AlCoCu2 (P-3m1), -0.75% axial strain in the [0001] direction by PBE → volume 12.5 Å^3/atom
ZrSiC2 (Cm), -1% axial strain in the [001] direction by PBE → longest center-to-vertex distance in the Si coordination polyhedron 2.025 Å, mean strain normal to the load axis 0.182 %
AlCuCo (Imma), under 12 GPa pressure by PBEsol → N(E) within ~0.2 eV of EF 0.602 states/eV per atom, spin polarisation near the Fermi level -36.77 %, maximum atom-resolved spin moment 0.908 μB
Y4PSe3 (Pm-3m) by PBEsol → bulk elastic modulus 91 GPa
BiMn3Cu3Sb2 (P3m1) by SevenNet-0 (machine-learned potential) (remark: without LO-TO splitting) → highest phonon wavenumber at q = 0 (without LO–TO splitting) 193 cm^-1
NiScP (F-43m) by MACE-MPA-0 (machine-learned potential) → arithmetic mean of the Voigt and Reuss shear moduli 67.73 GPa, Young's modulus (Voigt–Reuss–Hill average) 174.7 GPa, elastic stiffness coefficient c11 214.8 GPa, elastic stiffness coefficient c12 100.5 GPa, elastic stiffness coefficient c44 75.86 GPa, Poisson's ratio νH in the Hill approximation 0.290
NiYO3 (R-3c), fixed LaNiO3 cell by PBE → magnetic moment 0.15 μB per atom
Ta3Al2C5 (C2/m) by PBE → E_form -0.27 eV/atom
Cu3Ni (Pm-3m), fixed PtCu3 cell by WC (remark: doubtful) → N(E) within ~0.2 eV of EF 0.596 states/eV per atom
Al3CuCoRu (Amm2), +1.2% axial strain in the [100] direction by CHGNet 0.3.0 (machine-learned potential) → volume 12.8 Å^3/atom
half-Heusler PtHfGe by PBE (remark: doubtful) → electron effective mass 0.29 mₑ
SnSi9 (I-4m2) by GFN1-xTB (tight binding) → hole effective mass mh* harmonically averaged over directions 0.250 mₑ, arithmetic mean of the Voigt and Reuss shear moduli 40.18 GPa, Young's modulus (Voigt–Reuss–Hill average) 103.6 GPa, elastic stiffness coefficient c11 143.2 GPa, elastic stiffness coefficient c12 38.93 GPa
CuAsF4 (Cmmm), under 12 GPa pressure by PBEsol → N(E) within ~0.2 eV of EF 0.474 states/eV per atom, spin polarisation near the Fermi level -66.43 %, maximum atom-resolved spin moment 0.205 μB
Al4AsN3 (P-43m) by MACE-MPA-0+D3(BJ) (machine-learned potential) → bulk elastic modulus 162 GPa
Zr3HfSe8 (P-43m), under 2 GPa pressure by GFN1-xTB (tight binding) → volume 23.0 Å^3/atom
TiHfPb2O6 (P4/mmm) by HSE06 → computed band gap 2.88 eV
Au3PtCo2Fe2 (P4mm), fixed Fe2Co2PtNi3 cell by PBE → magnetic moment 1.11 μB per atom
WHfO4 (P4/mmm), ε = +1.5% along [001], all other strain components zero by PBEsol → N(E) within ~0.2 eV of EF 0.774 states/eV per atom, strain energy 3.694 meV per atom, uniaxial normal stress (compression negative) 7.998 GPa
AlGa3P3As (Cm), under biaxial strain of +3% in the (010) plane by GW (G0W0 from PBE) → computed band gap 1.74 eV
HfAl2BaO6 (I-42m) by SevenNet-l3i5 (machine-learned potential) → volume 11.0 Å^3/atom
AlTi3 (P63/mmc), under biaxial strain of -0.75% in the (0001) plane by PBEsol → out-of-plane strain normal to (0001) 0.470 %
InGaP2 (R3m) by PBE → computed band gap 0.60 eV [measured: InGaP2 (phase not stated): band gap = 1.8 eV]
tetragonal SiS2 (I-42d), -4.5% uniaxial strain along [100] by PBE (remark: without LO-TO splitting) → highest phonon wavenumber at q = 0 (without LO–TO splitting) 532 cm^-1 [measured: unstrained SiS2 (bulk chain structure of edge-sharing tetrahedra, Ibam): highest zone-centre phonon = 630 cm⁻¹ (Raman)]
half-Heusler PtScSb by PET-OMat-S (machine-learned potential) (remark: without LO-TO splitting) → highest phonon wavenumber at q = 0 (without LO–TO splitting) 217 cm^-1
GaLaO3 (Imma), under biaxial strain of -0.75% in the (010) plane by PBE → computed smallest direct gap 3.747 eV [measured: unstrained GaLaO3 (orthorhombic perovskite, Pnma): band gap = 4.4 eV]
BiSeCl (Pnma), fixed BiSCl cell by PBE+D3(BJ) → computed smallest direct gap 1.444 eV
Sc3LuN (Pm-3m) by PET-OMat-S (machine-learned potential) → bulk elastic modulus 75 GPa
SnAlCu6 (Pmm2) by PBE → N(E) within ~0.2 eV of EF 0.278 states/eV per atom
Li4SiGeO6 (Cm), +2.4% uniaxial strain along [001] by HSE06@PBE → computed band gap 6.04 eV
WZrSe2Te2 (P3m1) by rev-vdW-DF2 → E_form -0.61 eV/atom
YSi (Fm-3m) by PBEsol (remark: doubtful: it includes the strain energy of another functional's geometry) → energy relative to the Cmcm phase 427.4 meV per atom
HfTe5 (Cmcm), under biaxial strain of +1% in the (010) plane by PBE+D3(BJ) → volume 32.2 Å^3/atom [measured: unstrained HfTe5 (Cmcm): volume = 32.95 Å³/atom (diffraction)]